Ag2In2SiSe6 (Cc) by r2SCAN+rVV10 → lattice thermal conductivity along a at 300 K by the Boltzmann equation in r2SCAN 0.62 W/(m K), lattice thermal conductivity along b at 300 K by the Boltzmann equation in r2SCAN 0.49 W/(m K), lattice thermal conductivity along c at 300 K by the Boltzmann equation in r2SCAN 0.69 W/(m K), free path beyond which half of the heat is carried at 300 K by the Boltzmann equation in r2SCAN 59.5 nm, mean lattice thermal conductivity with one isotope of each element at 300 K by the Boltzmann equation in r2SCAN 0.60 W/(m K), share of the heat-carrying phonons' scattering that is by four-phonon collisions at 300 K by the Boltzmann equation in r2SCAN 20.9 %
zinc cyanamide (I$\bar{4}$2d) by DFT-r2SCAN → lattice thermal conductivity along a at 300 K by the Boltzmann equation in r2SCAN 5.95 W/(m K), lattice thermal conductivity along b at 300 K by the Boltzmann equation in r2SCAN 5.95 W/(m K), lattice thermal conductivity along c at 300 K by the Boltzmann equation in r2SCAN 7.11 W/(m K), free path beyond which half of the heat is carried at 300 K by the Boltzmann equation in r2SCAN 46.1 nm, mean lattice thermal conductivity with one isotope of each element at 300 K by the Boltzmann equation in r2SCAN 6.42 W/(m K), share of the heat-carrying phonons' scattering that is by four-phonon collisions at 300 K by the Boltzmann equation in r2SCAN 31.4 %
RhHf$_{3}$O (Cmcm) by DFT-r2SCAN (remark: without scattering by electrons; metallic, and in good metals electrons carry most of the heat; the lattice part leaves out scattering by electrons, so may be too high) → lattice thermal conductivity along a at 300 K by the Boltzmann equation in r2SCAN 4.45 W/(m K), lattice thermal conductivity along b at 300 K by the Boltzmann equation in r2SCAN 2.68 W/(m K), lattice thermal conductivity along c at 300 K by the Boltzmann equation in r2SCAN 3.60 W/(m K), mean lattice thermal conductivity with one isotope of each element at 300 K by the Boltzmann equation in r2SCAN 3.59 W/(m K), lattice thermal conductivity in its best direction at 300 K by the Boltzmann equation in r2SCAN 4.45 W/(m K)
Y$_{3}$LaSe$_{6}$ (P2$_{1}$/m) by r2SCAN+rVV10 → lattice thermal conductivity along a at 300 K by the Boltzmann equation in r2SCAN 1.87 W/(m K), lattice thermal conductivity along b at 300 K by the Boltzmann equation in r2SCAN 3.50 W/(m K), lattice thermal conductivity along c at 300 K by the Boltzmann equation in r2SCAN 2.35 W/(m K), free path beyond which half of the heat is carried at 300 K by the Boltzmann equation in r2SCAN 22.2 nm, mean lattice thermal conductivity with one isotope of each element at 300 K by the Boltzmann equation in r2SCAN 2.61 W/(m K), share of the heat-carrying phonons' scattering that is by four-phonon collisions at 300 K by the Boltzmann equation in r2SCAN 4.8 %
Zn$_{2}$CdCaSe$_{4}$ (I$\bar{4}$) by r2SCAN+rVV10 → lattice thermal conductivity along a at 300 K by the Boltzmann equation in r2SCAN 2.06 W/(m K), lattice thermal conductivity along b at 300 K by the Boltzmann equation in r2SCAN 2.06 W/(m K), lattice thermal conductivity along c at 300 K by the Boltzmann equation in r2SCAN 1.64 W/(m K), free path beyond which half of the heat is carried at 300 K by the Boltzmann equation in r2SCAN 12.0 nm, mean lattice thermal conductivity with one isotope of each element at 300 K by the Boltzmann equation in r2SCAN 1.94 W/(m K), share of the heat-carrying phonons' scattering that is by four-phonon collisions at 300 K by the Boltzmann equation in r2SCAN 15.5 %
chalcopyrite lithium indium selenide (I$\bar{4}$2d) by r2SCAN+rVV10 → lattice thermal conductivity along a at 300 K by the Boltzmann equation in r2SCAN 6.06 W/(m K), lattice thermal conductivity along b at 300 K by the Boltzmann equation in r2SCAN 6.06 W/(m K), lattice thermal conductivity along c at 300 K by the Boltzmann equation in r2SCAN 7.89 W/(m K), free path beyond which half of the heat is carried at 300 K by the Boltzmann equation in r2SCAN 100.4 nm, mean lattice thermal conductivity with one isotope of each element at 300 K by the Boltzmann equation in r2SCAN 6.82 W/(m K), share of the heat-carrying phonons' scattering that is by four-phonon collisions at 300 K by the Boltzmann equation in r2SCAN 18.0 %; vs measured: LiInSe2 (Pna21): thermal conductivity 4.9 W/(m K) (295 K)
stannite Cu2ZnGeS4 (I-42m) by DFT-r2SCAN → lattice thermal conductivity along a at 300 K by the Boltzmann equation in r2SCAN 9.61 W/(m K), lattice thermal conductivity along b at 300 K by the Boltzmann equation in r2SCAN 9.61 W/(m K), lattice thermal conductivity along c at 300 K by the Boltzmann equation in r2SCAN 8.39 W/(m K), free path beyond which half of the heat is carried at 300 K by the Boltzmann equation in r2SCAN 168.4 nm, mean lattice thermal conductivity with one isotope of each element at 300 K by the Boltzmann equation in r2SCAN 9.31 W/(m K), share of the heat-carrying phonons' scattering that is by four-phonon collisions at 300 K by the Boltzmann equation in r2SCAN 15.0 %
Cd2TeSe (P-4m2) by r2SCAN+rVV10 → lattice thermal conductivity along a at 300 K by the Boltzmann equation in r2SCAN 3.57 W/(m K), lattice thermal conductivity along b at 300 K by the Boltzmann equation in r2SCAN 3.57 W/(m K), lattice thermal conductivity along c at 300 K by the Boltzmann equation in r2SCAN 3.38 W/(m K), free path beyond which half of the heat is carried at 300 K by the Boltzmann equation in r2SCAN 69.2 nm, mean lattice thermal conductivity with one isotope of each element at 300 K by the Boltzmann equation in r2SCAN 3.54 W/(m K), share of the heat-carrying phonons' scattering that is by four-phonon collisions at 300 K by the Boltzmann equation in r2SCAN 30.9 %